First-principles data

## trigonal Ge<sub>3</sub>SiSn<sub>4</sub> (space group #156), under biaxial strain of +1.5% in the (0001) plane
GFN1-xTB (tight binding) results
total energy per atom referenced to zero strain: 4.642 meV per atom
mean biaxial stress (tension positive): 1.618 GPa

## HfPtS4 (space group C2/m)
PET-MAD-S 1.6+D3(BJ) (machine-learned potential) results
Voigt–Reuss–Hill shear modulus: 25.01 GPa
polycrystalline Young's modulus (Hill): 62.09 GPa
ν (Hill average): 0.241

## ZnAl2O4 spinel (space group Fd-3m), -1.6% uniaxial strain along [001]
MACE-MPA-0 (machine-learned potential) results
total energy per atom referenced to zero strain: 1.350 meV per atom
uniaxial stress (tension positive): -2.732 GPa

## tetragonal lead iron oxide PbFeO<sub>2</sub> (space group #123)
PBEsol results
remark: doubtful
formation energy: -0.49 eV/atom

## diopside (CaMgO<sub>6</sub>Si<sub>2</sub>)
LDA results
lattice parameter along the a axis: 9.675 Å
lattice constant b: 8.769 Å
c: 5.211 Å
density ρ: 3.379 g/cm^3
mean nearest-neighbour distance: 1.725 Å
β angle of the conventional unit cell: 105.7 deg
measured: a = 9.752, b = 8.926, c = 5.248 Å (powder XRD, on the paper's own axes), density 3.277 g/cm³ (diopside, single crystal, 298 K, X-ray density)

## monoclinic palladium gold indium silicide Pd<sub>2</sub>Au<sub>3</sub>In<sub>2</sub>Si<sub>3</sub> (space group #10)
PBEsol results
lattice parameter along the a axis: 6.287 Å
lattice constant b: 2.872 Å
c: 9.920 Å
density ρ: 10.58 g/cm^3
mean nearest-neighbour distance: 2.569 Å
β angle of the conventional unit cell: 101.6 deg

## TlInBi2 (space group P4/mmm)
PBE results
average volume per atom: 31.3 Å3/atom

## Cu2ZrP2 (space group P-3m1), +1.6% biaxial strain in the (0001) plane
PBEsol results
lattice parameter along the a axis: 3.842 Å
c: 6.023 Å
density ρ: 6.046 g/cm^3
mean nearest-neighbour distance: 2.378 Å
min. Zr–1NN distance: 2.687 Å
maximum first-shell Zr–neighbour separation r<sub>max</sub>: 2.687 Å

## cubic ruthenium silicide RuSi<sub>2</sub> (space group #225), keeping the NiSi<sub>2</sub> lattice
PBEsol results
remark: without LO-TO splitting
highest Γ-point phonon frequency: 368 cm⁻¹

## MgZn3O4 (space group Pmm2), +1.6% uniaxial strain along [100]
PBEsol results
average volume per atom: 11.9 Å3/atom

## Al7As6Sb (space group I-4m2)
LDA results
formation energy: -0.44 eV/atom

## trigonal Hg<sub>3</sub>MgS<sub>2</sub>Se<sub>2</sub> (space group #156)
PBE results
density ρ: 6.305 g/cm^3
mean nearest-neighbour distance: 2.601 Å
lattice parameter along the a axis: 4.293 Å
c: 13.99 Å
average of the 4 shortest interatomic distances from the Hg site: 2.637 Å

## hexagonal AlBN<sub>2</sub> (space group #187)
LDA results
average volume per atom: 11.8 Å3/atom

## cubic calcium boride CaB<sub>6</sub> (space group #221)
r²SCAN results
Voigt–Reuss–Hill shear modulus: 91.84 GPa
polycrystalline Young's modulus (Hill): 229.9 GPa
elastic stiffness c11: 450.3 GPa
elastic stiffness c12: 6.39 GPa
elastic stiffness c44: 45.97 GPa
measured: Young's modulus 452 GPa (CaB6 type)

## cubic Ta<sub>3</sub>Nb intermetallic (space group #225)
SevenNet-l3i5 (machine-learned potential) results
formation energy: 0.00 eV/atom

## orthorhombic W<sub>2</sub>IrPt intermetallic (space group #25)
PBEsol results
formation energy: -0.31 eV/atom